{"formula": "LiTe₂Th", "sg": "Fm3̄m", "xc": "DFT-PBE", "atomic volume [Å³ per atom]": 27.4}
{"formula": "cobalt antimony sulfide (CoSbS)", "sg": "P2₁3", "case": "spin polarization neglected", "xc": "DFT-r2SCAN", "atomic volume [Å³ per atom]": 16.5, "lab value": "CoSbS (Pmn21): volume = 17.15 Å³/atom (diffraction)"}
{"formula": "Mn₅O₈", "sg": "Imm2", "xc": "r2SCAN+U", "atomic volume [Å³ per atom]": 11.3, "lab value": "Mn5O8 (C2/m): volume = 10.42 Å³/atom (diffraction)"}
{"formula": "CdGeNa₂Se₄", "sg": "I4̄", "xc": "HSEsol", "atomic volume [Å³ per atom]": 28.0}
{"formula": "BSbZr₃", "sg": "Pm3̄m", "xc": "DFT-PBE", "atomic volume [Å³ per atom]": 19.9}
{"formula": "B₆Be₂Ta", "sg": "P6₃/mmc", "xc": "DFT-r2SCAN", "atomic volume [Å³ per atom]": 8.1}
{"formula": "AlPd₃", "sg": "Pm3̄m", "xc": "DFT-r2SCAN", "atomic volume [Å³ per atom]": 14.5}
{"formula": "SbSe₄Tl₃", "sg": "I4̄3m", "xc": "r2SCAN+rVV10", "atomic volume [Å³ per atom]": 30.4}
{"formula": "RbBaIrH6", "sg": "F-43m", "xc": "DFT-r2SCAN", "atomic volume [Å³ per atom]": 15.1}
{"formula": "Gd₂P₂Pd", "sg": "P6₃/mmc", "xc": "DFT-r2SCAN", "atomic volume [Å³ per atom]": 21.1}
{"formula": "defect chalcopyrite Al₂CdTe₄", "sg": "I4̄", "xc": "DFT-r2SCAN", "atomic volume [Å³ per atom]": 33.0}
{"formula": "AuKTe", "sg": "P6₃/mmc", "xc": "DFT-PBE", "atomic volume [Å³ per atom]": 32.9, "lab value": "volume = 30.36 Å³/atom (diffraction)"}
{"formula": "SrMn2H6", "sg": "P6/mmm", "xc": "DFT-r2SCAN", "atomic volume [Å³ per atom]": 10.2}
{"formula": "B₂Mo₂Re", "sg": "P4/mbm", "xc": "DFT-PBE", "atomic volume [Å³ per atom]": 11.3}
{"formula": "AsLi₂Ni", "sg": "P4/nmm", "xc": "DFT-r2SCAN", "atomic volume [Å³ per atom]": 12.5}
{"formula": "AuF₆Tl", "sg": "R3̄m", "xc": "DFT-HSE06", "atomic volume [Å³ per atom]": 17.8, "lab value": "AuF6Tl (P41212): volume = 14.27 Å³/atom (diffraction)"}